## BaPdGe3 (space group I4mm, No. 107), pressure: 2 GPa
DFT (PBEsol) results
volume: 20.6 Å³ per atom

## Ta3TiW4 (space group Cmmm, No. 65)
optB88-vdW results
remark: doubtful: it includes the strain energy of another functional's geometry
formation energy: -0.06 eV per atom

## LuAuO2 (space group P63/mmc, No. 194)
DFT (PBEsol) results
volume: 15.4 Å³ per atom

## Ba4BiAsO8 (space group Cmmm, No. 65)
HSE06 hybrid DFT results
lattice constant a: 5.844 Å
lattice constant b: 13.47 Å
lattice constant c: 5.915 Å
density: 6.856 g/cm³
mean distance to the nearest neighbour: 2.188 Å
shortest distance from Bi to its first shell of neighbours: 2.302 Å

## HfZrSe2Te2 (space group P-3m1, No. 164), (0001)-plane biaxial strain: +1%, cell clamped out of plane
rVV10 results
remark: without LO-TO splitting
highest zone-center phonon: 212 cm⁻¹

## BaZnPH (space group P3m1, No. 156)
DFT-LDA results
remark: doubtful: it includes the strain energy of another functional's geometry
formation energy: -0.77 eV per atom

## BaCaCuAg (space group Amm2, No. 38), cell parameters taken from BaCaAuAg
r2SCAN+SOC results
density of states within about 0.2 eV of the Fermi level: 0.623 states/eV per atom
mean Fermi velocity: 4.493 10⁵ m/s

## ZrGe (space group Fm-3m)
DFT (PBEsol) results
remark: without LO-TO splitting
highest zone-center phonon: 252 cm⁻¹

## Zr2CoNi (space group P21/m)
MACE-MPA-0 (machine-learned potential) results
lowest optical phonon at the zone centre (negative if imaginary): 71.74 cm⁻¹

## Lu2PdAg (space group P4/mmm)
HSE06 hybrid DFT results
volume: 21.6 Å³ per atom

## Be2Mg2SeTe3 (space group R3m)
MS1 results
calculated band gap: 2.49 eV

## BaCaCu4In2 (space group Pmm2, No. 25)
HSE12s results
calculated band gap: 0.00 eV

## TiSn (space group P6/mmm)
TPSS results
magnetic moment: 0.24 μB per atom

## FeNiPt8 (space group P2/m, No. 10)
HSE06 hybrid DFT results
magnetic moment: 0.81 μB per atom

## SrCO3 (space group P21/m)
HSE06+BSE results
binding energy of the lowest direct exciton: 2.572 eV
refractive index at 589 nm with excitons: 1.730
experiment: SrCO3 (aragonite type, Pnma): refractive index = 1.62 (average over the principal directions)

## fluorite-type LuH2 (space group Fm-3m)
r2SCAN meta-GGA results
calculated band gap: 0.00 eV
experiment: band gap = 0 eV (a metal, no gap)

## BeCdGe2P4 (space group I-4, No. 82)
PET-OMAD-S (machine-learned potential) results
volume: 19.6 Å³ per atom

## rock-salt tin(II) telluride, +3% axial strain along [110] at fixed cross-section
DFT-LDA results
energy relative to the unstrained cell: 7.530 meV/atom
uniaxial stress, positive in tension: 2.560 GPa

## LiCaCoH6 (space group F-43m, No. 216), under biaxial strain of +2% in the (110) plane
DFT (PBEsol) results
calculated band gap: 1.85 eV

## Mg2BeP2 (space group P3m1, No. 156)
WC results
hole mass (harmonic mean over directions): 0.421 m_e

## Cd5S3Se2 (space group I-4m2, No. 119)
r2SCAN meta-GGA results
remark: without LO-TO splitting
highest zone-center phonon: 281 cm⁻¹

## Ta4SiC (space group P2/m)
HSE06 hybrid DFT results
volume: 15.8 Å³ per atom

## Ba2Cu (space group I4/mmm), on the lattice of Ba2Ag
HSE06 hybrid DFT results
lowest optical phonon at the zone centre (negative if imaginary): 43.16 cm⁻¹

## InBiSbTe (space group P-1, No. 2)
HISS results
density of states within about 0.4 eV of the Fermi level: 0.238 states/eV per atom

## ZrRhPdPt (space group Pmmm)
DFT (PBEsol) results
volume: 15.4 Å³ per atom

## Nb5Cr (space group P4/mmm, No. 123)
PET-OMat-S (machine-learned potential) results
elastic constant C11: 251.0 GPa
elastic constant C12: 148.3 GPa
elastic constant C13: 142.6 GPa
elastic constant C33: 248.9 GPa
elastic constant C44: -6.85 GPa

## γ-CuBr (space group F-43m), at 2 GPa
MACE-MPA-0+D3(BJ) (machine-learned potential) results
volume: 21.5 Å³ per atom
experiment: CuBr (F-43m) at ambient pressure: volume = 23.09 Å³/atom (diffraction)

## KLaIn2Br6 (space group R3, No. 146)
HSE06 hybrid DFT results
elastic Debye temperature: 90.91 K

## cubic BaMoO3
r2SCAN meta-GGA results
lattice constant a: 4.039 Å
density: 7.090 g/cm³
mean distance to the nearest neighbour: 2.187 Å
shortest distance from Ba to its first shell of neighbours: 2.856 Å
longest distance from Ba to its first shell of neighbours: 2.856 Å
experiment: a = 4.04 Å (perovskite type), density = 7.079 g/cm³ (perovskite type, X-ray cell volume)

## GaAlPSb (space group Pmc21, No. 26), cell parameters taken from GaAlAsSb
r2SCAN meta-GGA results
calculated band gap: 0.49 eV

## lanthanum copper oxytelluride (space group P4/nmm, No. 129)
SevenNet-0 (machine-learned potential) results
formation energy: -1.93 eV per atom

## SrIn2Se4 (space group I422, No. 97)
HSE12s results
calculated band gap: 2.66 eV